Calculated properties

[PET-MAD-S 1.6 (machine-learned potential)] CdHgTe2 (P-4m2), +2% uniaxial strain along [100] (remark: without LO-TO splitting): highest optical phonon frequency at Γ = 143 1/cm
[PBEsol] silver lead pyrophosphate (P-1), uniaxial [100] strain of -1%: conduction-band effective mass = 1.37 m_0
[PBE] ZrRuP (Pnma), +1% uniaxial strain along [001], other dimensions held: mean density of states in a window of roughly ±0.4 eV centred on E_F = 0.566 states/eV per atom
[LDA] VAsO5 (P-1), +1% biaxial strain in the (001) plane: theoretical electronic band gap = 1.29 eV
[MACE-MPA-0 (machine-learned potential)] YCI, sheet, uniaxial strain of +1% parallel to the shortest primitive vector: elastic strain energy = 0.667 meV per atom, in-plane uniaxial stress (+ tensile, − compressive) = 0.890 N/m
[SevenNet-0 (machine-learned potential)] ordered Ba0.5Sr0.5ZrO3 (Amm2), under biaxial strain of -1% in the (001) plane: elastic strain energy = 2.758 meV per atom, average in-plane normal stress (+ tensile, − compressive) = -2.961 GPa
[PBE] ordered HgS0.5Se0.25Te0.25 (R3m): theoretical electronic band gap = 0.00 eV
[PBEsol] fct CoPt, treated as non-magnetic: mean density of states in a window of roughly ±0.4 eV centred on E_F = 2.188 states/eV per atom
[HSE06@PBE] Na5Sb5P6H2 (Cm): theoretical minimum direct band gap = 1.211 eV
[SevenNet-l3i5 (machine-learned potential)] SiGeN2O (P21): formation energy = -1.11 eV/atom
[PET-OMat-S (machine-learned potential)] InBPAs (Pmm2): minimum optical phonon frequency ω_min at the Γ point (imaginary modes negative) = 85.52 1/cm
[MS2] LiCuIn2Se4 (I-4): theoretical electronic band gap = 0.75 eV [experimental value: LiCuIn2Se4 (alloy, I-42d): band gap = 1.5 eV]
[PBE] Nb2TaRu3 (P4/mmm): theoretical electronic band gap = 0.00 eV
[WC] manganese chromite (I4_1md), (100) biaxial strain, ε_∥ = +3%, ε_⊥ = 0: maximum atom-resolved spin moment = 4.362 Bohr magnetons
[PBEsol] Mn4N (Pm-3m), -2.4% biaxial strain in the (111) plane: electronic DOS g(E_F) = 0.962 states/eV per atom, spin polarization ratio near the Fermi energy = 62.20 %, maximum atom-resolved spin moment = 2.833 Bohr magnetons, elastic strain energy = 18.70 meV per atom, average in-plane normal stress (+ tensile, − compressive) = -13.13 GPa [experimental value: unstrained Mn4N (Pm-3m): ordered moment = 0.9 μB (for Mn, face-centre Mn site, antiparallel to corner Mn)]
[PBEsol] YOBr, sheet, on the lattice of SbOBr: mean nearest-neighbor separation = 2.515 Å, vertical height h between the lowest and highest atoms = 5.557 Å, mean Y-site bond distance (CN = 4) = 2.202 Å
[PBE] zinc-blende aluminum arsenide (F-43m), uniaxial [111] strain of +1.5%: mean atomic volume = 23.8 Å³ per atom [experimental value: unstrained AlAs (F-43m): volume = 22.67 Å³/atom (diffraction)]
[PBE] ordered PbZr0.5Ti0.5O3 (Pmm2), under biaxial strain of +2.4% in the (001) plane: lattice parameter a = 4.122 Å, b = 8.162 Å, c = 4.274 Å, crystallographic density D_x = 7.502 g/cm³, mean nearest-neighbor separation = 2.055 Å, shortest Pb nearest-neighbour distance = 2.483 Å
[RPBE+D3] WZ gallium arsenide: mean atomic volume = 23.6 Å³ per atom [experimental value: GaAs (F-43m): volume = 22.59 Å³/atom (diffraction)]
[optB88-vdW] PtCuAsS2 (Cmc2_1), uniaxial [010] strain of +1.2% (remark: doubtful): mean density of states in a window of roughly ±0.2 eV centred on E_F = 0.095 states/eV per atom
[SCAN] wurtzite gallium phosphide: theoretical minimum direct band gap = 1.675 eV [experimental value: GaP (wurtzite, P63mc): band gap = 2.13 eV (nanostructure, 4 K)]
[PBE] V3Ag4Si6 (I4/mmm): lattice parameter a = 3.662 Å, c = 29.52 Å
[LDA] gallium(II) sulfide, sheet: E_vac − E_VBM = 6.30 eV
[LDA] Ge2As2Te5 (P-3m1), P-3m1 configuration, 0% heteroatomic pairs (remark: doubtful: it includes the strain energy of another functional's geometry): relative energy vs. the P-3m1 ordering with 29% heteroatomic pairs = 20.66 meV per atom
[PBEsol] ThPt2Si2 (P4/nmm), under biaxial strain of -3% in the (001) plane: minimum optical phonon frequency ω_min at the Γ point (imaginary modes negative) = 66.90 1/cm
[MACE-MPA-0 (machine-learned potential)] Li2CdNb2O7 (I4/mmm): minimum optical phonon frequency ω_min at the Γ point (imaginary modes negative) = -117.0 1/cm
[r2SCAN] sillimanite (Al2SiO5): lattice parameter a = 7.670 Å, b = 5.768 Å, c = 7.497 Å, crystallographic density D_x = 3.245 g/cm³, mean nearest-neighbor separation = 1.677 Å, shortest Al nearest-neighbour distance = 1.710 Å [experimental value: a = 7.49 Å (sillimanite, approximate, on the paper's own axes), density = 3.2 g/cm³ (sillimanite)]
[PBEsol] Ni3Ag3Sn2 (Amm2), under biaxial strain of -2% in the (001) plane: maximum first-shell bond length around nickel = 3.186 Å, strain component in the direction normal to (001) = 3.396 %
[PBE+SOC] NbMoSSe3 (P3m1), +1% biaxial strain in the (0001) plane, other dimensions held: mean density of states in a window of roughly ±0.2 eV centred on E_F = 0.459 states/eV per atom
[PBEsol] Hf2TaNbC4 (Cmmm): mean density of states in a window of roughly ±0.4 eV centred on E_F = 0.277 states/eV per atom, ΔE relative to the P2/m configuration = 18.80 meV per atom
[PBE] Sr2TiSnO6 (P4/mmm) (remark: doubtful): hole conductivity effective mass (directional harmonic mean) = 1.153 m_0
[PBE+U] Na7GdIn4 (C222_1): lattice parameter a = 9.011 Å, b = 13.14 Å, c = 12.19 Å